(010)-oriented ordered InP0.4Sb0.6 surface in Immm, d_slab = 8.7 Å by DFT (LDA) → work function φ 4.85 eV
Cs4Au2AsP in Amm2 by M06 → computed VBM–CBM gap 2.07 eV
(010)-oriented ordered PbSe0.5Te0.5 surface in C2/m, d_slab = 11.1 Å by DFT-HSE06 → computed VBM–CBM gap 0.65 eV [lab value: bulk PbSe0.5Te0.5 (alloy, Fm-3m): band gap 0.3 eV (300 K, optical gap)]
ordered InP0.5As0.5 in Cm, C-for-P substitution (CP) (site 1 of 4), on 1 of 8 sublattice sites by DFT-r2SCAN → computed maximum gap around the Fermi energy 0.432 eV, computed HOMO-LUMO energy gap ΔE_HL 0.000 eV
FeCo6Ni2 in Immm by DFT-r2SCAN → atomic volume 10.9 Å3/atom
(110)-oriented ZrV2Ru3 surface in P4/mmm, d_slab = 6.3 Å by DFT-PBEsol → surface energy 2.63 J/m²
Ag3MnP2O8 in P-1, neutral antisite Mn on the P sublattice (MnP), 42-atom supercell, referenced to the pure elements by DFT-HSE06 → formation energy E_f 5.08 eV
La5YAg4 in P4/mmm, (110) surface, 10.6 Å film by PET-MAD-S 1.6 (machine-learned potential) → surface energy 0.80 J/m²